Computed values

Within PBE, cubic AlB3N4 (P-43m) is found to have a highest Gamma-point phonon wavenumber of the calculated cell of 1015 cm-1 and a mixing enthalpy with respect to F-43m BN and F-43m AlN of 302.0 meV atom⁻¹.
the orthorhombic NiSi(010) surface (Pmmn) (slab thickness = 14.6 Å) was studied in PET-OMat-S (machine-learned potential), where its surface energy σ equals 1.66 J/m².
the InN(10-10) surface (slab thickness = 9.2 Å) was studied in HSE06, where its valence band maximum below the vacuum level equals 5.66 eV.
Within PBEsol+U, trigonal ordered ZnSe0.5Te0.5 (P3m1) is found to have a theoretical bandgap energy of 0.74 eV. Measurements on ZnSe0.5Te0.5 (alloy, F-43m) find a band gap of 2.3 eV.
A F-on-O substitution (F(O)) (site 2 of 4) in orthorhombic CaO6PbTi2 (Pmm2) (16.7% F-doped) was studied in HSE03, where its theoretical largest eigenvalue gap in the neighborhood of the Fermi level equals 2.548 eV and its theoretical occupied-unoccupied gap equals 0.000 eV.
Within PBEsol, the monoclinic AgKO2(010) surface (P21/c) (slab thickness = 5.6 Å) is found to have a CBM depth below vacuum of 4.23 eV.
The (110) surface of B2 AlRu (Pm-3m) (6.3 Å film) was studied in BLYP, where its E_vac − E_F equals 4.35 eV.
Within MEAM (force field), the (100) surface of MnFeCo (I4mm) (7.0 Å film) is found to have a surface energy σ of 2.12 J/m².
Within r2SCAN, Rh2O3(II)-type In2O3 is found to have a unit-cell parameter a of 7.975 Å, a lattice constant b of 5.516 Å and a lattice parameter c of 5.611 Å. Experimentally, it has a = 7.929, b = 5.482, c = 5.59 Å (powder, on the paper's own axes).
Within r2SCAN, a 2D form of gamma-InSe (R3m) (1 monolayer) is found to have a valence band maximum below the vacuum level of 6.24 eV.
Within r2SCAN, the (001) surface of Zr2TaC2N (I4/mmm) (6.8 Å film) is found to have a density of states within about 0.2 eV of the Fermi energy of 0.295 states/eV per atom.
Within PET-OMat-S (machine-learned potential), the trigonal In3NP2(11-20) surface (P3m1) (slab thickness = 3.9 Å) is found to have a surface energy σ of 0.39 J/m².
A 2D form of SSe5Sn3 was studied in MACE-MPA-0 (machine-learned potential) (remark: doubtful: the cell and its end members may not have kept one structure), where its alloy formation energy referenced to the corresponding SnSe2 and SnS2 sheets equals 1.170 meV atom⁻¹.
Within MACE-MPA-0 (machine-learned potential), tetragonal Hf2O8TiZr (I-4) is found to have a formation energy per atom of -3.51 eV atom⁻¹.
the trigonal AlAsGaN(11-20) surface (P3m1) (slab thickness = 7.1 Å) was studied in optB88-vdW, where its valence band maximum below the vacuum level equals 5.24 eV.
rhombohedral C4NbTi7 (R3m) was studied in PBEsol (remark: doubtful: it includes the strain energy of another functional's geometry), where its formation energy per atom equals -0.68 eV atom⁻¹.
Within rev-vdW-DF2, a 2D form of rhombohedral GeSb2Se4 (R3m) (2 layers thick) is found to have a nearest-neighbor distance averaged over all atoms of 2.788 Å, a thickness t measured between outermost atomic centres of 23.53 Å and an average spacing between adjacent layers of 13.08 Å.
Within PBEsol, a neutral O interstitial in Sc3AlN4 (Pm-3m) (32-atom cell, from the pure elements) is found to have a defect formation enthalpy ΔH_f of 1.08 eV.
the hexagonal Ni2P(10-10) surface (slab thickness = 20.1 Å) was studied in LDA, where its E_vac − E_F equals 5.13 eV.
Within r2SCAN, a Te-on-S substitution (Te(S)) (site 2 of 5) in rhombohedral Cd2MgS5Zn2 (R3m) (1/20 substitution) is found to have a substitution energy E_sub of 1.73 eV.
Within PBE, rhombohedral AlInO3 (R32) is found to have a mass density of 5.777 g/cm³, a nearest-neighbor distance averaged over all atoms of 1.991 Å, a unit-cell parameter a of 5.240 Å, a lattice parameter c of 13.76 Å and a mean interatomic distance between indium and its 6 nearest neighbouring atoms of 2.205 Å.
the omega-Zr(0001) surface (slab thickness = 8.3 Å) was studied in AM05, where its E_vac − E_F equals 2.59 eV. In the lab, Zr (P63/mmc) shows a work function of 4.05 eV (thermionic).
Within optB86b-vdW, C substituting for Ge (next to 1 Si and 3 Sn) in Si2GeSn (P3m1) (1 in 8) is found to have a density of states within about 0.4 eV of the Fermi energy of 0.086 states/eV per atom.
Within PBEsol, rhombohedral Li3SnZn (R3m) is found to have an atomic volume of 16.2 Å³/atom.